Simulation summary

* monoclinic Ga<sub>3</sub>LuO<sub>6</sub> [Cm, monoclinic]: MACE-MPA-0 (machine-learned potential) formation energy per atom -2.4 eV/atom
* PbBi2Te4, sheet: GGA-PBE mean NN distance 3.160 angstrom, vertical distance between the top and bottom atoms 11.41 angstrom, a 4.482 angstrom, average nearest-neighbor distance at the 6-coordinate Pb site 3.258 angstrom
* cubic magnesium dioxide (MgO<sub>2</sub>) [Pa-3, cubic]: GGA-PBE a 4.900 angstrom, volumetric mass density 3.180 g/cc, mean NN distance 1.708 angstrom, smallest separation between any magnesium atom and another atom 2.106 angstrom [measured: density 3.3 g/cm³; MgO2 (Pa-3): a = 4.839 Å (nanostructure, powder XRD matched to a JCPDF card)]
* Bi<sub>2</sub>GeTe<sub>4</sub>, 2D sheet: r²SCAN electron effective mass 0.11 m_0
* tetragonal Bi<sub>2</sub>Se [I4<sub>1</sub>/amd, tetragonal], +1% uniaxial strain along [001]: PET-MAD-S 1.6 (machine-learned potential) mean atomic volume 32 Å³/atom
* Hf2Ti3N5 [R-3m]: GGA-PBEsol a 3.075 angstrom, lattice constant c 37.23 angstrom, volumetric mass density 9.320 g/cc, mean NN distance 2.153 angstrom, minimum distance from Ti to its nearest neighbors 2.119 angstrom, maximum distance from Ti to its first-shell neighbors 2.164 angstrom
* ScNbO4 [P-4m2], at 6 GPa: GLLB-SC calculated band-gap energy 4.0 eV [measured: ScNbO4 (monoclinic wolframite-type, P2/c) at ambient pressure: band gap 4.8 eV (powder, UV-vis diffuse reflectance)]
* AgCrO2 [C2/m], on the lattice of NaCrO2: GGA-PBEsol orientationally averaged effective hole mass (harmonic average) 1.861 m_0, maximum local spin moment 2.279 μ_B